Simulation summary

formula & symmetry & system & functional & cell volume per atom [A^3/atom] & experimental value \\
\hline
CuCoZnGa & F$\bar{4}$3m & - & MACE-MPA-0 (machine-learned potential) & 12 & - \\
Ag$_{3}$Sb & Pmmn & +1.5% (010) biaxial strain & HSE06 & 20 & unstrained Ag3Sb (Pmmn): volume 19.03 Å³/atom (diffraction) \\
tetragonal BaO2 & I4/mmm & +0.75% uniaxial strain along [001] & MACE-MPA-0 (machine-learned potential) & 17 & unstrained BaO2 (I4/mmm): volume 16.52 Å³/atom (diffraction) \\
Ba$_{2}$ZrS$_{2}$Te$_{2}$ & I4/mmm & - & r²SCAN & 32 & - \\
ScIn3AlN5 & R3m & - & SevenNet-l3i5 (machine-learned potential) & 15 & - \\
ZnPb$_{2}$Sn$_{2}$Te$_{5}$ & Imm2 & - & HSE06 & 32 & - \\
Rh$_{3}$Ag$_{2}$Sb & P$\bar{3}$m1 & +1.2% (0001) biaxial strain & r²SCAN+SOC & 16 & - \\
Ag$_{2}$CaPbCl$_{6}$ & R3 & - & r²SCAN+rVV10 & 26 & - \\